Crystal; Space group; Theory; Remark; Result; expt.
orthorhombic terbium manganite; -; BLYP; 4f moments left out; Mn spin moment 3.04 Bohr magnetons; ordered moment = 3.95 μB (for Mn, the largest moment in an elliptical cycloid, at 12 K, by neutron diffraction, on a powder)
L12 ScRh₃; -; r2SCAN+D4; -; a 3.883 Å; a = 3.903 Å (polycrystal)
C15 HfV₂; -; B3LYP; -; volume 17.6 Å^3/atom; volume = 16.80 Å³/atom (diffraction)
RbBa₂P₅O₁₅; Pc; HSE06+D3; -; volume 14.7 Å^3/atom; volume = 14.94 Å³/atom (173 K, diffraction)
Bi₂Hg₃S₂Cl₈; C2/m; r2SCAN+rVV10; -; volume 26.5 Å^3/atom; volume = 26.40 Å³/atom (293 K, diffraction)
cubic double perovskite barium zinc tungstate; -; r2SCAN; -; volume 13.5 Å^3/atom; volume = 13.37 Å³/atom (diffraction)
InAlP₂; I4̄2d; r2SCAN; -; cohesion energy 3.75 eV atom⁻¹; -
1T-zirconium(IV) sulfide; -; r2SCAN+rVV10; -; ion-clamped dielectric constant 8.06; electronic permittivity = 9.23 (in the basal plane, infrared reflectivity)